First-principles data

tetragonal SnZn$_{2}$Rh$_{4}$Ge (P4/mmm) by r2SCAN+rVV10 => incompressibility 207 GPa
rhombohedral Al$_{3}$CuO$_{6}$ (R3) by r2SCAN+U => incompressibility 240 GPa
BaLaYSiO3N2 (Fmmm) by r2SCAN => incompressibility 126 GPa
rhombohedral chromium silicon telluride (CrSiTe$_{3}$) (R-3) by r2SCAN+rVV10 => incompressibility 31 GPa; vs lab value: bulk modulus = 37 GPa